First-principles data

r2SCAN meta-GGA predicts that NaSi₂N₃ (space group No. 36) has a mean surface energy of the equilibrium shape of 1.83 J/m².
r2SCAN meta-GGA gives magnesium nickel arsenide (MgNi₅As₂) (space group No. 71) a shear modulus of 50 GPa and a Young's modulus of 134 GPa.
HSE06 hybrid DFT gives Cd₂P₃Cl (space group No. 15) a theoretical band gap of 1.91 eV. Measurements on it find a band gap of 1.87 eV (powder).
r2SCAN meta-GGA gives the (150) surface of strontium calcium phosphide (Sr₂CaP₂) (space group No. 36) a surface energy of 0.73 J/m2.